Calculated properties

DFT-PBEsol run on Co1 Cu5 (P4/mmm, No. 123), keeping the CoPt5 lattice finished: magnetic moment = 0.3 μB/atom
DFT-r2SCAN run on As1 N3 Nb2 Ta2 (Pmm2, No. 25), under biaxial strain of +0.8% in the (001) plane (remark: without LO-TO splitting) finished: highest Γ-point phonon frequency = 545 cm-1
DFT-r2SCAN run on C1 Ga2 N1 Ta4 (P-3m1, No. 164), keeping the Ta4Al2CN lattice finished: computed energy band gap = 0.0 eV
DFT-r2SCAN run on MgZn2Se3 (P-3m1) (remark: doubtful: the gap is so narrow that the bands may be inverted) finished: electron effective mass = 0.20 m0
rVV10 run on Br3 Hg1 Li1 (C2/m, No. 12) finished: electron effective mass = 0.33 m0
DFT-r2SCAN run on Ca1 La1 O6 Ta1 Zn1 (Cm, No. 8) finished: bulk modulus = 158 GPa
r²SCAN+SOC run on BaAu3Si (R3m) finished: average DOS within approximately ±0.2 eV of the Fermi level = 0.309 states/eV per atom
DFT-PBEsol run on TlScF6 (R-3), +2.4% uniaxial strain along [0001] finished: strain energy = 0.825 meV/atom, uniaxial stress (tension positive) = 0.746 GPa
r²SCAN+SOC run on lanthanum diselenide (Immm, No. 71) finished: atomic volume = 30 Å^3/atom
optB88-vdW run on Li2Ba2SbBi (P-6m2) finished: directionally averaged hole effective mass (harmonic mean) = 0.172 m0, arithmetic mean of the Voigt and Reuss shear moduli = 24.04 GPa, Young's modulus (Voigt–Reuss–Hill average) = 57.23 GPa, C11 = 68.39 GPa, C12 = 12.35 GPa
DFT-PBEsol run on Ag2 Ca1 Ga1 (R-3m, No. 166) finished: Debye temperature ΘD from the average sound velocity = 229.4 K
SCAN+rVV10 run on Be1 Hg1 Te3 Zn1 (Cc, No. 9) finished: computed energy band gap = 1.2 eV
SOGGA run on Ta4 W1 (R-3m, No. 166), under uniaxial strain of -4.5% in the [11-20] direction finished: atomic volume = 17 Å^3/atom
rMS-RPBEl run on Co7 Ir1 (Fm-3m, No. 225) finished: computed energy band gap = 0.0 eV
r²SCAN-L run on CsO4Br (F-43m) finished: computed Eg (direct) = 3.245 eV
rVV10 run on Bi2 Ge1 Se1 Te3 (R3m, No. 160), under biaxial strain of +2.4% in the (11-20) plane (remark: without LO-TO splitting) finished: highest Γ-point phonon frequency = 165 cm-1
DFT-HSE06 run on aluminum sulfide (Cc, No. 9) finished: computed energy band gap = 4.0 eV; vs observed: Al2S3 (α, P61): band gap = 4.1 eV (300 K)
DFT-PBEsol run on RuRh (P-6m2) finished: average DOS within approximately ±0.2 eV of the Fermi level = 1.072 states/eV per atom, mean Fermi speed = 4.682 10⁵ m/s, arithmetic mean of the Voigt and Reuss shear moduli = 158.2 GPa, Young's modulus (Voigt–Reuss–Hill average) = 408.2 GPa, C11 = 565.3 GPa, C12 = 196.6 GPa
DFT-r2SCAN run on PtAu2 (P-3m1) finished: softest optical mode frequency at q = 0 (negative if unstable) = 50.93 cm-1
DFT-r2SCAN run on Ag2 As1 Ba1 Ca1 P1 (C2/m, No. 12) finished: avg. distance from As to its 3 NNs = 2.638 Å, avg. distance from P to its 3 NNs = 2.545 Å
GW (G0W0 from HSE06) run on NaH3N3C3O3Cl (R3m) finished: computed Eg (direct) = 9.031 eV
SG4 run on Al1 Zn1 (I41/amd, No. 141) finished: atomic volume = 15 Å^3/atom
MACE-MPA-0 (machine-learned potential) run on Bi1 Nb1 O6 Sr2 (R-3, No. 148) finished: softest optical mode frequency at q = 0 (negative if unstable) = 28.85 cm-1
r²SCAN+D3(BJ) run on MgTe (R-3m) finished: computed energy band gap = 2.5 eV; vs observed: MgTe (F-43m): band gap = 3.6 eV